Calculated properties

The (100) facet of orthorhombic Ti3W4 in Fmm2, #42 (t_film = 7.9 Å) was studied in PET-OMat-S (machine-learned potential), where its surface energy equals 2.70 J/m².
As measured, BaCdSbF (P4/nmm) has c = 9.74 Å (single crystal, 200 K, single-crystal diffraction). Within r²SCAN, tetragonal BaCdSbF in P4/nmm, #129 (remark: doubtful) is found to have a lattice constant c of 9.787 Å.
Within r²SCAN+SOC, neutral C in an interstitial position in orthorhombic VW2Si6 in C222, #21 (36 atoms/cell) is found to have a density of states within about 0.4 eV of the Fermi level of 0.228 states/eV per atom.
monoclinic Y2NiGe2 in C2/m, #12 was studied in PBEsol, where its density equals 6.610 g/cm³, its mean distance to the nearest neighbour equals 2.610 Å, its lattice constant a equals 10.30 Å, its lattice constant b equals 4.171 Å, its lattice constant c equals 10.10 Å and its β of the conventional cell equals 117.9 °.
Within SOGGA, Fe3In in P63/mmc is found to have a density of states within about 0.2 eV of the Fermi level of 0.653 states/eV per atom, a spin polarisation near the Fermi level of -38.99 % and a largest spin moment on one atom of 2.345 μB.
Within HISS, trigonal SrLaZn2Si2 in P-3m1, #164 is found to have a density of states within about 0.2 eV of the Fermi level of 0.313 states/eV per atom.
A neutral Cu vacancy in Mg4Rh2AuCu in R-3m (32-atom cell, from the pure elements) was studied in HSE06 (remark: doubtful: it includes the strain energy of another functional's geometry), where its defect formation energy equals 0.51 eV.
Bi substituting for Ge (next to 3 Ge and 1 Si) in monoclinic GeSi3 in Pm, #6 (1/8 substitution) was studied in WC (remark: doubtful: it includes the strain energy of another functional's geometry), where its substitution energy equals 1.34 eV.
A (11-20)-oriented slab of NaAcTe2 (t_film ≈ 9 Å, surface ∥ parent {110}_cubic) was studied in HSE06, where its electron affinity equals 2.53 eV.
Within mBEEF, the (100) surface of MgPbS2 in C2/m (14.0 Å film) is found to have a calculated band gap of 1.59 eV.
The (100) facet of trirutile WV2O6 (t_film = 9.3 Å) was studied in HSE12s (remark: doubtful: the run may have ended in a false, metastable or unconverged electronic or spin state), where its electron affinity equals 6.30 eV.
The (100) facet of tetragonal BaPtGe3 in I4mm, #107 (t_film = 6.8 Å) was studied in r²SCAN+SOC (remark: doubtful), where its density of states within about 0.2 eV of the Fermi level equals 0.420 states/eV per atom.
A sheet of Po3Bi2 in R-3m (2 layers) was studied in HSEsol, where its electron affinity equals 4.63 eV.
A neutral vacancy on the As sublattice (site 3 of 5) in monoclinic In2Ga4PAs5 in Cm, #8 (36 atoms/cell) was studied in PBEsol, where its calculated widest gap near the Fermi level equals 0.409 eV and its calculated gap between filled and empty levels equals 0.000 eV.
Experimentally, undoped MoO3 (orthorhombic alpha-MoO3, Pnma) has a band gap of 3.2 eV. Within r²SCAN+rVV10, Ge substituting for O (site 1 of 3) in α-molybdic oxide (x_Ge = 4.17%) (remark: doubtful: the moment doesn't fit the electron count, so bands are partly filled on this k-mesh) is found to have a calculated widest gap near the Fermi level of 0.899 eV and a calculated gap between filled and empty levels of 0.000 eV.
Within N12, the (11-20) surface of RbBrF2 in R-3m (9.1 Å film) (remark: doubtful: it includes the strain energy of another functional's geometry) is found to have a surface energy of 0.09 J/m².